Simulation summary

| Compound | Symmetry | Theory | Volume per atom [A^3/atom] | expt. |
|---|---|---|---|---|
| Sr3NiZn2 | Pnma | r²SCAN+rVV10 | 29 | - |
| Bi2MgTiO6 | R3 | r²SCAN+rVV10 | 12 | - |
| SrPd2In | #62 | r²SCAN+rVV10 | 22 | - |
| MgSb4Te7 | P-3m1 | r2SCAN meta-GGA | 33 | - |
| Cu2CdSnSe2S2 | #5 | r2SCAN meta-GGA | 23 | - |
| Sc5TaN6 | #12 | GGA-PBEsol | 11 | - |
| ZnGa3ON3 | #156 | r²SCAN+rVV10 | 11 | - |
| BaGe7P12 | #148 | r²SCAN+rVV10 | 25 | - |
| Na2Zn(PO4)(OH) | P21/c | r2SCAN meta-GGA | 12 | volume 11.90 Å³/atom (298 K, diffraction) |
| La5Ge3N | #193 | r²SCAN+rVV10 | 26 | - |
| CoAl31Bi16Sb16 | #5 | r²SCAN+rVV10 | 30 | - |
| HfZr2C2 | Fddd | r2SCAN meta-GGA | 15 | - |
| YCu2ScTe4 | #10 | HSE06 hybrid DFT | 28 | - |
| Sr23Zr4TiO32 | #65 | r2SCAN meta-GGA | 17 | - |
| Sc3Mg2Pd3 | P63/mcm | r2SCAN meta-GGA | 19 | - |
| NbSn2 | P6222 | r2SCAN meta-GGA | 21 | NbSn2 (Fddd): volume 22.12 Å³/atom (diffraction) |